- the gas-phase dissociative electron attachment e⁻ + RuH2(CO)3 → RuH2(CO)2⁻ + CO: PBE0-D3(BJ)//ωB97X-D3(BJ) (remark: not checked against measurements) thermochemical threshold Eth(0 K) 0.20 eV
- Cp adsorbed on Si-terminated tetragonal MoSi2(112): rev-vdW-DF2 (remark: the surface itself rearranges) shortest adsorbate-to-substrate C–Si bond distance 1.96 angstrom, r_max(C–C), adsorbate-internal bonds 1.56 angstrom
- gaseous Ti(SH)2⁺, doublet, cation of: bis(sulfanyl)titanium: ωB97X-D3(BJ) zero-point energy 0.474 eV, minimum harmonic frequency ω_min 102 cm⁻¹, highest vibrational frequency in the harmonic approximation 2690 cm⁻¹
- wurtzite AlN alloyed with Sc at 41.7% of the cation sites, (0001) epitaxial film, -1% biaxial strain, alloy modeled by one Al₂₈Sc₂₀N₄₈ SQS: r2SCAN+rVV10 (remark: not checked against measurements) open-circuit longitudinal sound velocity along the c axis 8.49 km s⁻¹
- bare Cu(111) versus amorphous Al2O3 with 7.2 OH per nm², initial uptake of methoxo(methyl)bis(methylcyclopentadienyl)hafnium with no inhibitor, precursor at 10 Pa: transition-state theory on r2SCAN+rVV10 (no better than guessing on published processes) (remark: this method missed its lab check on sticking probabilities; first steps on ideal surfaces, not a film's selectivity; one patch of a glass that a learned potential made; the limits are for a further step that takes 1 s or no time; the slab has a lower form; this approach missed its lab check on selectivity; uptake on Cu(111) may be too high) lower bound on log10(r_uptake on Cu(111) / r_uptake on Al₂O₃) at 150 °C -4.6, lower bound on log10(r_uptake on Cu(111) / r_uptake on Al₂O₃) at 250 °C -3.7, lower bound on log10(r_uptake on Cu(111) / r_uptake on Al₂O₃) at 350 °C -2.7, upper bound for the uptake rate on Cu(111) relative to that on Al₂O₃, as log10, at 150 °C 0.6, upper bound for the uptake rate on Cu(111) relative to that on Al₂O₃, as log10, at 250 °C 1.3, upper bound for the uptake rate on Cu(111) relative to that on Al₂O₃, as log10, at 350 °C 1.5
- CH3 adsorbed on Rh(211): detailed balance with unit sticking on r2SCAN+rVV10//rev-vdW-DF2 (remark: the same calculation in rev-vdW-DF2 missed its lab check on binding energies; the slab's lower magnetic state isn't used) log10 of the rate constant for desorption in s⁻¹ at 200 °C -8.5, log10 of the rate constant for desorption in s⁻¹ at 300 °C -4.2, log10 of the rate constant for desorption in s⁻¹ at 400 °C -1.2
- amorphous Si₃N₄ surface with 4.3 NH₂ and 4.3 NH groups per nm², C atom (in C9H10O2Ru; bonded to O and Ru) of reacted RuCpEt(CO)2 (inserted into a surface Si-N bond), coverage = 0.86/nm2: PBEsol ΔSCF on r2SCAN+rVV10 geometries (remark: not checked against measurements; one small patch, and a learned potential made the glass; the surface is metastable, as it has a lower form; other products may be lower) core-level C 1s binding-energy shift (relative to C bonded to O and Ru in gaseous RuCpEt(CO)2) -2.64 eV
- amorphous SiO₂ with 4.1 OH/nm², reaction Ru(PhEt)(Et-chd) → Ru(PhEt)* + Et-chd (Ru(PhEt)(Et-chd) = (1-ethyl-1,4-cyclohexadiene)(ethylbenzene)ruthenium) at a full inhibitor layer of acetic acid (bound by AcOH + OH* → C2H3O2* + H2O; 3.4 per nm²), less one molecule per cell,, supercell area of 1.45 nm²: r2SCAN+rVV10 (remark: not checked against measurements; crowded by its periodic images; from a constrained structure, not a true saddle; one patch of a glass that a learned potential made; the constraint may raise the top; the slab has a lower form; the true top may be higher) ΔE‡ (from the adsorbed state) 2.58 eV
- aqueous-phase conversion of [In(H₂O)₆]³⁺ to [In(C₄H₃O₄)(OH)(H₂O)₄]⁺ by uptake of C₄H₂O₄²⁻ and loss of H₂O, ligand, in any protonation state: maleate: ωB97M-V/C-PCM//B3LYP-D4 with no outer waters (remark: the same calculation in ωB97M-V/SMD missed its lab check) log stability constant (log₁₀ K) at 25 °C 33.9
- pristine Ru(0001) slab, band of the rock of CH3 bonded to Ru and Si (mixed with the rock of CH3 bonded to Si; the highest in wavenumber of 3 such; one mode per cell) at the reacting site before the step Cl* + SiMe3* → SiMe3Cl (earlier: SiMe3Cl dissociates at its bond to Cl), simulation cell of 1.0 nm²: DFT-PBEsol (remark: not checked against measurements) infrared intensity I⊥ (per cell, field perpendicular to the surface plane) 33 km/mol
- Mo thermal ALD on Mo(110) with MoO₂F₂ as the precursor and NH₃ as the co-reactant, doses: 10 Pa for 2 s then 100 Pa for 10 s, with 5 s purges: a mean-field microkinetic model on rev-vdW-DF2 (worse than guessing on published processes) (remark: this model missed its lab check; saturation is unsure, as dense layers rebuild the surface; no growth of Mo, with solid MoN favoured; that may be false, as this functional puts deposition too far uphill) net Mo loading per cycle at T = 100 °C 0.00 atoms/nm², net Mo loading per cycle at T = 200 °C 0.00 atoms/nm², net Mo loading per cycle at T = 300 °C 0.00 atoms/nm², net Mo loading per cycle at T = 400 °C 0.00 atoms/nm²
- amorphous indium zinc oxide with an atomic In:Zn ratio of 1:5, O atom (bonded to 4 Zn; 3.41 Å from the defect) at interstitial H (charge -1; as H on metal; nearest metals Zn at 1.6 Å, Zn at 1.9 Å, Zn at 2.4 Å, Zn at 2.4 Å and Zn at 2.9 Å): HSE06 on r2SCAN geometries (remark: such values missed their lab check; a learned potential made the glass; usually not the lowest form at this charge) nuclear quadrupole coupling constant C_Q of ¹⁷O 2.28 MHz
- triclinic ordered GeSe₀.₇₅S₀.₂₅ (P1̄, No. 2), Zr dopant on a Ge site (Zr_Ge), ordered alloy, 2i site coordinated by 1 S and 2 Se, mean distance 2.53 Å: r2SCAN+rVV10 with HSE06 band edges (remark: a lower state may be missing; such peaks were too low in GaN) vertical emission energy for radiative electron capture by the +2 state 0.72 eV
- cubic LiCu₂Si (Fm3̄m, No. 225): RPBE a 5.8246 angstrom; vs experiment: a = 5.776 Å (diffraction)
- perovskite SrTiO3 with 1 Bi for Sr and 1 Na for Sr in 4 formula units, lowest arrangement found, stress-free, space group Pm, pseudocubic axes a ≤ b ≤ c: DFT-PBEsol (remark: not checked against measurements) a 3.856 angstrom, lattice constant b 3.882 angstrom, unit cell parameter c 3.949 angstrom, V_cell/Z 59.11 Å³, average bond angle at anions shared by neighboring octahedra 163.3 deg, maximum deviation of the cell angles from 90° 0.5 deg
- amorphous indium gallium oxide with an atomic In:Ga ratio of 1:1, O atom (bonded to 2 In and 2 Ga; 2.68 Å from the defect) at interstitial H (charge -1; as H on metal; nearest metals In at 1.8 Å, Ga at 2.3 Å, Ga at 2.9 Å, In at 3.0 Å and Ga at 3.2 Å): LAK on r2SCAN geometries (remark: such values missed their lab check; a learned potential made the glass; usually not the lowest form at this charge) nuclear quadrupole coupling constant C_Q of ¹⁷O 3.08 MHz